LDA predicts that Mo1 Nb2 O8 (space group P1, triclinic) (+2.4% biaxial (001) strain at constant perpendicular cell length) has a strain energy per atom of 16.57 meV/atom and a mean in-plane stress (negative in compression) of 7.416 GPa.
r²SCAN predicts that Al4 Cu1 (space group R3̄m, rhombohedral) has an average volume per atom of 14.9 Å^3/atom.
PBEsol gives ordered In₀.₇₅Al₀.₂₅P (space group Pm, monoclinic) a theoretical band gap of 1.11 eV. In the lab, In0.75Al0.25P (alloy, P63mc) shows a band gap of 2.05 eV (nanostructure, 300 K, cathodoluminescence).
r2SCAN+rVV10 gives F1 I2 K1 Sn1 (space group P2₁/m, monoclinic) a theoretical band gap of 2.91 eV.
HSE06 predicts that ordered In₀.₅Sc₀.₅BN₂ (space group I4̄2m, tetragonal) (using the InGaB₂N₄ cell parameters) has a theoretical band gap of 3.25 eV.
r2SCAN50 predicts that Hf1 O8 Si2 Sn1 (space group C2/m, monoclinic) has a theoretical E_g^dir of 8.430 eV.
HSE12 predicts that Nb1 Rh3 (space group Pm3̄m, cubic) (+3% isotropic strain within the (110) plane) (remark: without LO-TO splitting) has an ω_max(Γ) of 251 1/cm.
PBEsol gives Cd6S3Se2Te (space group P31m) a heat of formation of -0.55 eV atom⁻¹.